First-principles data

crystal; space group; method; volume per atom [Å^3/atom]; observed
intermetallic Pd6Zn5; No. 71; DFT (r2SCAN); 14.6; -
strontium nickel platinum oxide Sr2NiPtO6; No. 14; r2SCAN+U; 12.3; -
C6H6N4; P21/c; r2SCAN+rVV10; 9.4; volume 10.06 Å³/atom (200 K, diffraction)
thallium aluminum selenide TlAlSe2; No. 15; r2SCAN+rVV10; 27.7; -
intermetallic BaNi2Ga; No. 166; DFT (r2SCAN); 20.8; -
KCu(HSeO3)2Br; No. 13; DFT (r2SCAN); 15.1; -
RbTiSeS2; No. 2; r2SCAN+rVV10; 26.5; -
titanium vanadium germanide Ti3V3Ge5; No. 12; DFT (r2SCAN); 14.8; -